DFT results

calcite-type FeBO₃ | revPBE | spin moment of Fe: 3.77 μB; vs expt.: ordered moment 4.7 μB (for Fe, 77 K)
cubic Laves phase GdRh₂ | rVV10 | spin moment of Gd: 6.99 μB
B2 NiAl [Pm3̄m, #221] | HSE06+D3 | energy of formation: -0.79 eV/atom; vs expt.: formation enthalpy -132.6 kJ/mol (solution calorimetry)
Na₃WO₄Cl [P4/nmm, #129], on the r2SCAN structure | G₀W₀@PBE | calculated least direct gap: 7.40 eV